DFT results

- LaBS3 in C2/m, Al substituting for B, 1 in 8: HSE06 hybrid DFT computed widest gap near the Fermi level 2.803 eV, computed gap between filled and empty levels 2.803 eV; vs lab value: undoped LaBS3 (Pna21): band gap 2.9 eV (powder, diffuse reflectance)
- triclinic VP₂O₇ in P1, no. 1, N_O center (site 2 of 4), 1 of 28 replaced: DFT (PBEsol) (remark: doubtful: it relaxed to a cell whose proportions differ from the given one's by over 8%) computed widest gap near the Fermi level 1.872 eV, computed gap between filled and empty levels 0.318 eV